Computed values

| Crystal | Space group | Case | Method | Remark | Maximum zone-center phonon frequency (no LO-TO splitting) [cm^-1] | measured |
|---|---|---|---|---|---|---|
| Rh2TiHfBa2As4 | C222 | - | r2SCAN | without LO-TO splitting | 292 | - |
| PbZn2O4 | Fd-3m | - | HSE06 | without LO-TO splitting | 655 | - |
| HgO | P3221 | - | r2SCAN | without LO-TO splitting | 597 | - |
| Ni3Ge | P63/mmc | -1.2% uniaxial deformation along [1-100] | PBEsol | without LO-TO splitting | 305 | - |
| BaCaSbF | P4/nmm | on the lattice of BaCaAsF | r2SCAN | without LO-TO splitting | 263 | - |
| ZnMn3C | Pm-3m | (110) in-plane biaxial strain of -2.4% | r2SCAN | without LO-TO splitting | 731 | - |
| NbHfN | Pmn21 | - | MACE-MPA-0 (machine-learned potential) | without LO-TO splitting | 490 | - |
| Zn5Cu4 | I4/mmm | - | r2SCAN | without LO-TO splitting | 203 | - |
| Al2C | P-3m1 | - | r²SCAN+D3(BJ) | without LO-TO splitting | 618 | - |
| Ga2AlAs3 | P3m1 | - | PBEsol | without LO-TO splitting | 363 | - |
| SiGe | Fmmm | - | LDA | without LO-TO splitting | 489 | Si0.5Ge0.5 (diamond-type random alloy, Fd-3m): highest zone-centre phonon 490 cm⁻¹ (film, 300 K, Raman scattering) |
| GaZnPO | Pca21 | - | r2SCAN | without LO-TO splitting | 496 | - |